1. Al$_{2}$GaAs$_{3}$ (R3, rhombohedral): r²SCAN electron band mass 0.13 m0
2. Y$_{4}$Ge$_{2}$Br$_{3}$Cl (Cm, monoclinic): rVV10 (remark: doubtful: the gap is so narrow that the bands may be crossed or inverted) calculated lowest direct band-gap energy E$_{dir}$ 0.118 eV
3. SrHf$_{2}$Pt$_{2}$ (I4/mmm, tetragonal): PBEsol (remark: without LO-TO splitting) highest-frequency Γ mode without LO–TO splitting 172 1/cm
4. BaRh$_{2}$Zn$_{3}$ (P6/mmm, hexagonal): r²SCAN unit-cell edge length a 5.834 Å, unit cell dimension c 3.839 Å, density 7.914 g/cm3, mean nearest-neighbour distance 2.689 Å
5. Mg3ZnO4 (Cmmm), at 2 GPa: PBEsol min. optical phonon freq. at Γ (imag. as negative) 159.7 1/cm, orientation-averaged phonon thermal conductivity at 300 K 20.25 W/m·K, isotropic average of the lattice thermal conductivity tensor at 300 K in the absence of isotopic disorder 21.11 W/m·K
6. Cd$_{2}$Si$_{2}$PSbAs$_{2}$ (C2, monoclinic): HSE06 unit-cell edge length a 12.42 Å, cell parameter along the b axis 5.962 Å, unit cell dimension c 5.991 Å, density 4.909 g/cm3, mean nearest-neighbour distance 2.404 Å, conventional unit-cell parameter β 117.1 °
7. half-Heusler TiIrAs (F$\bar{4}$3m, cubic): PBEsol min. optical phonon freq. at Γ (imag. as negative) 204.9 1/cm, extraordinary minus ordinary refractive index 0.000
8. Ta$_{4}$NbWC$_{3}$ (P3m1, trigonal): PBEsol (remark: without LO-TO splitting) highest-frequency Γ mode without LO–TO splitting 672 1/cm
9. SrAgCuSi$_{2}$ (I$\bar{4}$m2, tetragonal): rMS-RPBEl density of electronic states g(E) within roughly 0.2 eV on either side of the Fermi level 0.309 states/eV per atom
10. xenotime-type gadolinium arsenate, applied [110]–[001] shear of +2.25%: PBEsol min. optical phonon freq. at Γ (imag. as negative) 81.36 1/cm
11. SrMgZn2HF7 (Amm2): PBEsol electron band mass 0.72 m0
12. ordered Ge$_{0.125}$Si$_{0.875}$ (I$\bar{4}$2m, tetragonal), biaxial ε$_{∥}$ = +3%, (001) plane: r²SCAN strain energy E$_{s}$ 19.42 meV/atom, mean in-plane normal stress in the tension-positive convention 4.924 GPa
13. La$_{3}$PS$_{2}$ (C2/m, monoclinic): r²SCAN density of electronic states g(E) within roughly 0.4 eV on either side of the Fermi level 0.449 states/eV per atom, highest Γ-point phonon frequency of the simulation cell 274.1 1/cm
14. VSnSSe$_{3}$ (Cm, monoclinic): PBEsol+DMFT maximum dynamically screened moment of a d shell in the paramagnetic state 1.128 Bohr magnetons, maximum short-time (τ = 0) d-shell moment 2.008 Bohr magnetons, effective mass enhancement 2.115
15. Rb$_{2}$TlKH$_{4}$ (Cmmm, orthorhombic): LDA (remark: without LO-TO splitting) highest-frequency Γ mode without LO–TO splitting 849 1/cm
16. silver dicyanamide (AgC$_{2}$N$_{3}$) (Cmcm, orthorhombic): r2SCAN+D3(BJ) density 3.576 g/cm3, mean nearest-neighbour distance 1.334 Å, unit-cell edge length a 3.397 Å, cell parameter along the b axis 5.892 Å, unit cell dimension c 16.14 Å, average distance from the Ag site to its 2 nearest neighbors 2.044 Å
17. In$_{3}$Al$_{4}$P$_{4}$As$_{3}$ (R3m, rhombohedral), at 4 GPa: HSE06 unit-cell edge length a 3.993 Å, unit cell dimension c 68.71 Å, density 4.206 g/cm3, mean nearest-neighbour distance 2.410 Å, minimum first-shell distance around P 2.325 Å, largest P–ligand distance in the first coordination shell 2.521 Å
18. PtCu4 (I4/m): r2SCAN+rVV10 density of electronic states g(E) within roughly 0.2 eV on either side of the Fermi level 0.306 states/eV per atom
19. Nb$_{2}$RuAl$_{3}$ (P6$_{3}$/mmc, hexagonal): MACE-MPA-0 (machine-learned potential) min. optical phonon freq. at Γ (imag. as negative) 72.85 1/cm
20. FeCoPt2Ni4 (C222): r2SCAN+rVV10 calculated energy gap 0.00 eV
21. Cs$_{2}$KAuF$_{6}$ (Fm$\bar{3}$m, cubic): OFR2 (remark: doubtful: a missing or small moment may come from starting with too little spin, or none) calculated energy gap 0.00 eV
22. Cd$_{2}$Mg$_{2}$SeTe$_{3}$ (R3m, rhombohedral): PBEsol C$_{13}$ 28.23 GPa, C$_{33}$ 65.24 GPa, C$_{44}$ 10.74 GPa, Hill-averaged Poisson ratio 0.356, longitudinal wave speed c$_{L}$ in a polycrystal 3.486 km/s, S-wave velocity of the polycrystalline material 1.646 km/s
23. CrVO4-type indium vanadate, ε_[100] = +0.8%, uniaxial: LDA volume 13.2 Å^3/atom; vs expt.: unstrained InVO4 (Cmcm): volume 13.53 Å³/atom (diffraction)
24. stannous chloride (SnCl$_{2}$) (C2/m, monoclinic): HSE06 calculated lowest direct band-gap energy E$_{dir}$ 3.214 eV; vs expt.: SnCl2 (Pnma): band gap 3.9 eV (300 K, diffuse reflectance)
25. ordered Cd$_{0.75}$Hg$_{0.25}$Se (Cm, monoclinic): Stillinger-Weber (force field) highest Γ-point phonon frequency of the simulation cell 253.7 1/cm, alloy formation enthalpy from the P63mc parent compounds CdSe and HgSe 0.095 meV/atom
26. potassium metaborate (KBO$_{2}$) (I$\bar{4}$2d, tetragonal): PBEsol relative permittivity ε$_{r}$ (electronic contribution, averaged over directions) 3.117, mean long-wavelength refractive index 1.766, extraordinary minus ordinary refractive index -0.009; vs expt.: KBO2 (hexagonal, R-3c): refractive index 1.45 (at 589 nm, along c)
27. ScZrRuZn (F-43m): AM05 density of electronic states g(E) within roughly 0.2 eV on either side of the Fermi level 0.718 states/eV per atom
28. SrPd2SiAs (I4mm): HSE12 density of electronic states g(E) within roughly 0.2 eV on either side of the Fermi level 0.316 states/eV per atom, G$_{VRH}$ 48.60 GPa, polycrystalline Young's modulus (Hill) 125.8 GPa, C$_{11}$ 173.3 GPa, C$_{12}$ 48.29 GPa, C$_{13}$ 78.03 GPa
29. Na2ScBiS4 (P2/m): LDA volume 20.9 Å^3/atom
30. ordered Hf$_{0.5}$Zr$_{0.5}$C (Pmmn, orthorhombic): TM (remark: doubtful: it includes the strain energy of another functional's geometry) E$_{f}$ -1.03 eV atom⁻¹
31. Mn$_{2}$VO$_{4}$ (C2/m, monoclinic), cell parameters taken from Zn$_{2}$VO$_{4}$: HSE06 (remark: doubtful) calculated energy gap 1.87 eV
32. ordered Zr$_{2.5}$Ti$_{0.5}$Si$_{2}$ (P4/m, tetragonal): HISS volume 18.0 Å^3/atom